First-principles data

Crystal	Space group	System	lab value	Method	Result
CdPbSSe	R3m	+0.8% biaxial strain in the (0001) plane	-	CHGNet 0.3.0 (machine-learned potential)	energy relative to the unstrained structure 0.378 meV per atom; average of the two in-plane principal stresses (tension taken as positive) 0.296 GPa
KLaMoO₄	P4/nmm	-	-	MACE-MPA-0 (machine-learned potential)	isotropic shear modulus μ (Hill approximation) 34.73 GPa; VRH-averaged elastic modulus E 90.72 GPa; elastic stiffness coefficient c11 130.2 GPa; elastic stiffness coefficient c12 34.89 GPa; elastic stiffness coefficient c13 62.75 GPa; elastic stiffness coefficient c33 124.2 GPa
zinc-blende boron phosphide	-	+3% biaxial strain in the (001) plane, other dimensions held	-	MACE-MPA-0 (machine-learned potential)	energy relative to the unstrained structure 20.89 meV per atom; average of the two in-plane principal stresses (tension taken as positive) 9.183 GPa
germanium monosulfide (GeS)	-	free-standing 2D crystal	-	HSEsol	calculated band gap 1.78 eV
Al₃As₂Ga₃Sb₄	Pmm2	-	-	r2SCAN	ΔEf -0.31 eV per atom
LaScO3	P3m1	-	LaScO3 (Pnma): band gap 6.0 eV (onset of optical conductivity)	WC	calculated band gap 3.55 eV
Ba2SrO3	P-3m1	-	-	SevenNet-l3i5 (machine-learned potential)	volume 20.5 Å^3/atom
CoFe₆Pt	P4/mmm	-1.2% uniaxial strain along [110]	-	SevenNet-l3i5 (machine-learned potential)	energy relative to the unstrained structure 0.459 meV per atom; uniaxial stress (tension positive) -1.045 GPa
KBiZr2O6	P4/mmm	-	-	HSE03	calculated band gap 3.19 eV
L12 Au₃Pd	-	-	-	LDA	average Fermi velocity 8.497 10⁵ m/s
HfZr2TiO8	I-4	+0.5% biaxial strain in the (110) plane	-	PBE	volume 11.3 Å^3/atom
LuTaYZr	Pmm2	at 8 GPa	-	PBEsol	D(E) averaged from about 0.2 eV below to about 0.2 eV above EF 0.856 states/eV per atom; average Fermi velocity 2.980 10⁵ m/s